According to DFT-r2SCAN, TiCdAl2As4 (I-4) has a net magnetic moment of 0.00 μB per atom.
According to r2SCAN+rVV10, BaSr2La2ThTe6 (P-4m2) has a formation energy of -1.76 eV per atom.
According to DFT-r2SCAN, InSn2(PO4)2F5 (P21/c) has a bulk modulus of 59 GPa.
At the r2SCAN+rVV10 level, Ba5Ag6C32 (P-3m1) shows an elongation of the equilibrium shape of 1, a flatness of the equilibrium shape of 8.92, a share of the equilibrium shape on its main form of face of 83 %, a mean surface energy of the equilibrium shape of 0.55 J/m² and a sphericity of the equilibrium shape of 0.46.
At the DFT-r2SCAN level, K2CuHgInS4 (C2/c) shows a shear modulus of 9 GPa and a Young's modulus of 23 GPa.
According to DFT-r2SCAN, Rb7InBr4F4 (R3m) has a hole self-trapping energy of 1.40 eV and a depth of the self-trapped hole's level of 2.89 eV.
According to DFT-r2SCAN, AgInSiS4(211) surface (I-4) (remark: may be polar) has a surface energy of 0.45 J/m².
At the r2SCAN+rVV10 level, SiOTe (P21/c) shows a volume of 25.0 Å³ per atom.
At the DFT-r2SCAN level, the point defect H_i in Fe3Sn (R-3m) shows a change of the cell's net moment with one H atom added of -0.22 μB and a net moment lost on adding one H atom of 0.22 μB.
According to r2SCAN+rVV10, As4S3(111) surface (Pnma) has a surface energy of 0.15 J/m².
At the DFT-r2SCAN level, GdNiO3 (Pnma) (remark: the magnetic order is undecided) shows a net magnetic moment of 1.60 μB per atom. In experiments on it, the saturation moment per atom is 1.5 μB (powder, in a saturating field, 2 K, magnetization to 14 T).
According to DFT-r2SCAN, Hf2Os4AlSb (P4/mmm) has a volume of 16.0 Å³ per atom.
At the r2SCAN+rVV10 level, CsYTe4(001) surface (I4/mcm) (remark: may be polar) shows a surface energy of 0.63 J/m².
At the r2SCAN+rVV10 level, NaAlSnP2 (R3m) shows an energy above competing phases of 18 meV/atom.
At the DFT-r2SCAN level, VSbO5 (Pnna) shows a density of 3.41 g/cm³, an energy above competing phases of 24 meV/atom and a cohesive energy of 5.02 eV/atom.
At the r2SCAN+U level, olivine-type CaMnGeO4 shows a shear modulus of 46 GPa and a Young's modulus of 120 GPa.
At the DFT-r2SCAN level, Li4Zn3S5 (I-4m2) shows a density of 3.07 g/cm³, an energy above competing phases of 20 meV/atom and a cohesive energy of 3.35 eV/atom.
According to DFT-HSE06, RbScO(CN2) (P4/nmm) has a calculated band gap of 3.49 eV.
According to DFT-HSE06, GaPO4 (Pna21) has a least vertical distance from the electrons' band to the next, near its edge, in HSE06, up to 5 eV of 1.34 eV.
According to r2SCAN+rVV10, Sr2AlSi (R3m) has a net magnetic moment of 0.16 μB per atom.
At the DFT-r2SCAN level, ZnBePN3(010) surface (Cc) shows a surface energy of 1.73 J/m².
According to DFT-PBEsol, Au2CuAl (Fm-3m) has a formation energy of -0.29 eV per atom.
According to DFT-r2SCAN, Sr2Ca3Si2N6 (C2/m) has an electronic permittivity by r2SCAN of 4.84.
At the DFT-r2SCAN level, NaZr4N6 (Cmcm) shows a density of 5.36 g/cm³, an energy above competing phases of 194 meV/atom and a cohesive energy of 6.22 eV/atom.